DFT results

According to DFT (r2SCAN), the (1 1 0) surface plane of Zn2PtTa in P4mm (6.0 Å slab) has an average DOS within approximately ±0.2 eV of the Fermi level of 0.463 states/eV per atom.

According to hybrid DFT (HSE06), Sb substituting for Se (site 5 of 6) in a sheet of Pt2SSe3 (5.56% Sb) (remark: doubtful) has a work function of 6.02 eV.

At the hybrid DFT (HSE06) level, SnPbSSe in C2/m shows a calculated Eg of 0.24 eV.

According to DFT (r2SCAN), neutral H in an interstitial position in Zr2O in P-31m (27-atom supercell) has an average DOS within approximately ±0.4 eV of the Fermi level of 0.368 states/eV per atom.

Experimentally, SnMnTl2Te4 (I-42m) has a volume of 31.72 Å³/atom (175 K, diffraction). At the DFT (r2SCAN) level, SnMnTl2Te4 in I-42m (remark: not the ground state) shows a volume of 33.4 A^3/atom.

According to DFT (PBEsol), ZnCuRhHf in F-43m has a volume of 14.8 A^3/atom.

According to hybrid DFT (HSE06), Sn4CoRuCa2 in Pm has a calculated Eg of 0.00 eV.

At the DFT (PBEsol) level, the (0 1 0) surface plane of In3P2As in Cc (18.9 Å slab) shows an EA of 4.33 eV.

At the r2SCAN+D3(BJ)-ATM level, the neutral La vacancy in a sheet of LaHI2 (64-atom supercell) shows an EA of 5.38 eV.

At the PET-MAD-S 1.6+D3(BJ) (machine-learned potential) level, the neutral Bi vacancy (site 1 of 2) in Bi2SbSe3 in P-3m1 (vs. pure elements, 36 atoms/cell) shows an energy of formation of 2.10 eV.

According to DFT (r2SCAN), the (010) surface of Co2Pt2NiAl in C2/m (3.7 Å film) has a calculated Eg of 0.00 eV.

According to DFT (r2SCAN), W substituting for Sc in CrB-type ScSi in Cmcm (1 in 14) has an average DOS within approximately ±0.4 eV of the Fermi level of 0.480 states/eV per atom.

At the SCAN+rVV10 level, a neutral Ru vacancy (next to 2 Ir and 10 Ru) in Ru5Ir in P-62m (36-atom cell) shows an average DOS within approximately ±0.4 eV of the Fermi level of 0.816 states/eV per atom.

According to DFT (r2SCAN), PtLa4SeS2 in P2/m has a cell parameter a of 7.402 Å, a unit-cell edge length b of 4.174 Å and a c of 7.457 Å.

At the hybrid DFT (HSE06) level, the (100) surface of Cd3Hg2SeTe4 in Imm2 (4.6 Å film) shows a calculated lowest direct bandgap of 2.188 eV.

At the HISS level, the (11-20) surface plane of Pb2STe in R3m (8.5 Å slab) shows an ionisation energy of 5.24 eV.

According to DFT (PBEsol), the (1 1 1) surface plane of MnRb2I6 in Fm-3m (6.4 Å slab) has an EA of 5.12 eV.

According to AM05, TaFe4Cd in F-43m has a net spin moment of 0.99 μB per atom.

At the hybrid DFT (HSE06) level, Co2WSi2 in Fmmm shows a calculated Eg of 0.00 eV.

At the DFT (PBEsol) level, Au4PtFe in C2/m shows a formation enthalpy of 0.07 eV/atom.

According to DFT (r2SCAN), the (1 1 0) surface plane of NbTa2TiC4 in P4/mmm (11.0 Å slab) has a work function of 3.59 eV.

At the r2SCAN+rVV10 level, Tl2SeBr6 in I4/m shows a calculated Eg of 2.16 eV.

At the BEEF-vdW level, a neutral O interstitial in V5RuGa2 in P-4m2 (32-atom cell, from the pure elements) (remark: doubtful: it includes the strain energy of another functional's geometry) shows an energy of formation of -1.86 eV.

According to vdW-DF-cx, NiBa4SbO8 in P2/m has a largest local magnetic moment (spin contribution) of 0.810 Bohr magnetons.